Simulation summary

With r2SCAN, we obtain for NiFeKP2 (space group P4/nmm) an average volume per atom of 19 A^3/atom.
Calculations on Ni7Zr2 (space group C2/m) with r2SCAN yield an average volume per atom of 13 A^3/atom. Experimentally, it has a volume of 12.76 Å³/atom (diffraction).
With PBE, we obtain for U9Si2C8 (space group I4/mmm) an average volume per atom of 16 A^3/atom.
Calculations on Sc3Tm3S8 (space group R-3m) with PBE yield an average volume per atom of 21 A^3/atom.
Calculations on HgPbCa3O6 (space group R-3c) with r2SCAN yield an average volume per atom of 14 A^3/atom.
With r2SCAN+rVV10, we obtain for CoZnGa2 (space group P42/mnm) an average volume per atom of 15 A^3/atom.
With PBE, we obtain for Cu3Tl4F12 (space group P-1) an average volume per atom of 17 A^3/atom.
Calculations on K2GeF6 (space group P63mc) with r2SCAN yield an average volume per atom of 14 A^3/atom. Experimentally, K2GeF6 (P-3m1) has a volume of 14.13 Å³/atom (diffraction).
Calculations on LaTlF6 (space group P4/mmm) with optB86b-vdW yield an average volume per atom of 12 A^3/atom.
With r2SCAN+rVV10, we obtain for PtCoFe2 (space group P4/mmm) an average volume per atom of 13 A^3/atom.
Calculations on Pt3Pd3Fe2 (space group Pmmm) with r2SCAN yield an average volume per atom of 15 A^3/atom.
Calculations on EuKPSe4 (space group P21/m) with r2SCAN+rVV10 yield an average volume per atom of 28 A^3/atom. As measured, it has a volume of 29.30 Å³/atom (173 K, diffraction).
With PBE, we obtain for Mn2CsSb2 (space group I4/mmm) an average volume per atom of 31 A^3/atom.
With r2SCAN+rVV10, we obtain for CdAu2SiTe4 (space group I222) an average volume per atom of 30 A^3/atom.
Calculations on MnBiO3 (space group Pnma) with r2SCAN+U yield an average volume per atom of 12 A^3/atom.
Calculations on ZnFe4Ti2 (space group P6/mmm) with r2SCAN yield an average volume per atom of 14 A^3/atom.
Calculations on Fe2AuF3 (space group C2) with r2SCAN yield an average volume per atom of 18 A^3/atom.
With PBE, we obtain for Ru4EuB4 (space group P42/nmc) an average volume per atom of 12 A^3/atom.
Calculations on K4Rb2Te3 (space group I4/mmm) with r2SCAN yield an average volume per atom of 48 A^3/atom.
Calculations on MgNaAs (space group P4/nmm) with r2SCAN+rVV10 yield an average volume per atom of 23 A^3/atom. Measurements on it find a volume of 23.26 Å³/atom (diffraction).
Calculations on Lu3Li2P4 (space group R-3m) with r2SCAN+rVV10 yield an average volume per atom of 19 A^3/atom.
With r2SCAN+rVV10, we obtain for BiPaO4 (space group I41/amd) an average volume per atom of 14 A^3/atom.
Calculations on AlPt2Ca2 (space group C2/c) with r2SCAN yield an average volume per atom of 21 A^3/atom.
With r2SCAN, we obtain for FeCu2S2Cl (space group I-4m2) an average volume per atom of 19 A^3/atom.
Calculations on CsCl-type PbLi with PBE yield an average volume per atom of 23 A^3/atom. Experimentally, it has a volume of 21.84 Å³/atom (diffraction).
Calculations on PdFe3N (space group Pm-3m) with PBE yield an average volume per atom of 11 A^3/atom.
With r2SCAN, we obtain for Pd2P2O7 (space group C2/m) an average volume per atom of 15 A^3/atom.
Calculations on HoIr2Si (space group I41/amd) with PBE yield an average volume per atom of 18 A^3/atom.
Calculations on LaRu2As2 (space group I4/mmm) with r2SCAN+rVV10 yield an average volume per atom of 19 A^3/atom.
Calculations on Os3Nb2Ti (space group P2/m) with r2SCAN yield an average volume per atom of 16 A^3/atom.
Calculations on Cd2Pt2La4As5 (space group R-3m) with r2SCAN yield an average volume per atom of 25 A^3/atom.
Calculations on tetragonal TiBaO3 (space group P4mm) with r2SCAN yield an average volume per atom of 13 A^3/atom. In the lab, it shows a volume of 12.86 Å³/atom (diffraction).